Calculated properties

Compound	Space group	Case	Functional	Remark	Result	expt.
CdCl2-type NiCl2	R-3m	-	DFT-PBE	-	total magnetic moment per atom 0.67 μB per atom	-
orthorhombic LaSO	Cmce	-	SevenNet-0 (machine-learned potential)	-	atomic volume 19.6 Å³/atom	volume = 19.43 Å³/atom (diffraction)
MgHgS2	P4/mmm	(110) surface, 16.3 Å film	DFT-PBE	-	E_surf 0.22 J/m^2	-
monoclinic CsH2PO4	P21/m	neutral missing O atom (5-fold site), cell size N_atoms = 32	DFT (r2SCAN)	doubtful: the cell's symmetry or starting geometry may have kept it from a lower structure	avg. 1NN radial relaxation around the defect (+ outward, − inward) -0.097 Å; max. displacement of host atoms 0.274 Å	-
(11-20) hexagonal WMoN2 surface	P63/mmc	7.0 Å thick layer	DFT-PBE	-	density of states within about 0.2 eV of the Fermi energy 0.563 states/eV per atom	-
(110) tetragonal FeCoPtNi surface	P4mm	7.3 Å thick layer	DFT (LDA)	doubtful	total magnetic moment per atom 1.37 μB per atom	-
orthorhombic WMo3N2	Pmm2	neutral C in an interstitial position, cell size N_atoms = 24	DFT (r2SCAN)	-	density of states within about 0.4 eV of the Fermi energy 0.501 states/eV per atom	-
monoclinic WMoO4	Cm	sheet, 3-layer-thick film	hybrid DFT (HSE06)	-	ionization potential (IP) 6.94 eV	-